First-principles data

CdHgSSe (R3m), at 2 GPa
functional: PET-MAD-S 1.6 (machine-learned potential)
minimum optical phonon frequency ω_min at the Γ point (imaginary modes negative): 19.36 1/cm

GeSe₂Sn (Pmc2₁)
functional: GW (G0W0 from PBEsol)
calculated minimum direct band gap: 1.159 eV

MoS₃SeW (Cm)
functional: LDA
remark: doubtful: it includes the strain energy of another functional's geometry
enthalpy of formation: -1.09 eV atom⁻¹

CsCuO₂ (Cmcm), -0.75% isotropic strain within the (001) plane
functional: PBE
remark: doubtful
hole effective mass (harmonic mean over directions): 3.387 m0

B₂NP (R3m), -2.4% biaxial strain parallel to (0001), zero out-of-plane strain
functional: PBEsol
strain energy Es: 17.91 meV/atom
mean biaxial stress (tension positive): -13.95 GPa

CoNi2Fe3 (P3m1)
functional: PBE
remark: doubtful: it includes the strain energy of another functional's geometry
enthalpy of formation: 0.00 eV atom⁻¹

N₂TiZr (P4/mmm), -1.5% axial strain in the [001] direction
functional: PET-MAD-S 1.6 (machine-learned potential)
remark: without LO-TO splitting
top zone-centre optical mode: 574 1/cm

N₃NbTa₂ (P6̄2m), pressure: 2 GPa
functional: PBE
electronic DOS g(EF): 0.122 states/eV per atom

CHfN₃Zr₃ (R3m), +2.4% isotropic strain within the (0001) plane
functional: r2SCAN
calculated band gap Eg: 0.00 eV

CFe₄SnTi₂ (P4/mmm)
functional: PBE
remark: doubtful
D(E) averaged from about 0.2 eV below to about 0.2 eV above EF: 0.302 states/eV per atom

Ge₅S₂SeTe₂ (I4mm)
functional: optB88-vdW
enthalpy of formation: -0.24 eV atom⁻¹

B2 AgMg (Pm3̄m), pressure: 6 GPa
functional: PBEsol+D3(BJ)
D(E) averaged from about 0.2 eV below to about 0.2 eV above EF: 0.252 states/eV per atom
mean magnitude of the group velocity on the Fermi surface: 13.55 10⁵ m/s

Se (Pmma), +3% biaxial strain parallel to (001), zero out-of-plane strain
functional: r2SCAN+D3(BJ)
remark: doubtful
strain energy Es: 20.39 meV/atom

AlGa₃O₆ (Cm), +1.5% isotropic strain within the (001) plane
functional: PBEsol
volume: 10.5 Å³ per atom

YGa2N3 (C2/c)
functional: PET-OMat-S (machine-learned potential)
enthalpy of formation: -0.55 eV atom⁻¹

alpha-quartz-type BeF₂, -0.75% isotropic strain within the (0001) plane
functional: PBEsol
εs: 3.5

CrN (I4/mmm)
functional: MS2
remark: doubtful
D(E) averaged from about 0.4 eV below to about 0.4 eV above EF: 0.069 states/eV per atom

AlInSb₂ (P3m1)
functional: PBEsol
volume: 31.7 Å³ per atom

Al₂BiLaO₆ (I4̄2m), +1.5% isotropic strain within the (001) plane
functional: HSE06@PBE
calculated minimum direct band gap: 3.979 eV

zinc-blende ZnS (F-43m), +0.8% uniaxial strain along [001]
functional: PBE
electron effective mass m*: 0.17 m0
experimental value: unstrained ZnS (zincblende, F-43m): electron mass = 0.34 m_e (average mass at zone centre)

KLaO₆Ti₂ (P4/mmm)
functional: PBEsol
volume: 11.8 Å³ per atom

KNbO₃ (Pm3̄m), -0.8% axial strain in the [111] direction
functional: PBE
a-axis length: 4.014 Å
crystal density: 4.622 g/cm3
average distance from each atom to its closest neighbor: 2.171 Å
minimum first-shell coordination distance d_min of O: 2.007 Å
longest O bond length in the first coordination shell: 2.007 Å
average Poisson strain: 0.220 %
experimental value: unstrained KNbO3 (cubic perovskite, Pm-3m): density = 4.634 g/cm³ (calculated from crystal structure); unstrained KNbO3 (cubic, Pm-3m): a = 4.023 Å

In₄SSeTe₂ (Cm), -2.25% isotropic strain within the (100) plane
functional: PBE
longest Se bond length in the first coordination shell: 2.654 Å
εzz (z normal to the (100) plane): 2.276 %

monoclinic HfO₂
functional: HSE06@PBE
calculated minimum direct band gap: 5.910 eV
experimental value: smallest direct gap = 5.61 eV (monoclinic, powder, 300 K, diffuse reflectance)

TaTiW₂ (P4/mmm)
functional: MS2
enthalpy of formation: 0.01 eV atom⁻¹

N₄Nb₃Ta (Imm2), -2.4% isotropic strain within the (001) plane
functional: PBEsol
D(E) averaged from about 0.2 eV below to about 0.2 eV above EF: 0.193 states/eV per atom
strain energy Es: 28.75 meV/atom
mean biaxial stress (tension positive): -18.58 GPa

N₇Nb₂Ta₂Ti₃ (R3m), pressure: 12 GPa
functional: PBE
calculated band gap Eg: 0.00 eV

BiO₃Sc (Pnma)
functional: PBEsol
volume: 12.9 Å³ per atom
experimental value: BiO3Sc (C2): volume = 13.73 Å³/atom (diffraction)

3R-S₂W (R3m)
functional: LDA
volume: 16.9 Å³ per atom
experimental value: volume = 17.74 Å³/atom (diffraction)

tetragonal Si₂Sr, +1.5% biaxial strain parallel to (001), zero out-of-plane strain
functional: PBEsol
D(E) averaged from about 0.2 eV below to about 0.2 eV above EF: 0.292 states/eV per atom
strain energy Es: 3.420 meV/atom
mean biaxial stress (tension positive): 1.708 GPa

AlGaIn₂S₆ (R3)
functional: SevenNet-l3i5 (machine-learned potential)
volume: 20.5 Å³ per atom

CoPd3Ni2 (Amm2)
functional: PBEsol
D(E) averaged from about 0.2 eV below to about 0.2 eV above EF: 1.482 states/eV per atom
DOS spin polarization near EF: -78.37 %
largest atomic spin magnetic moment: 1.993 μB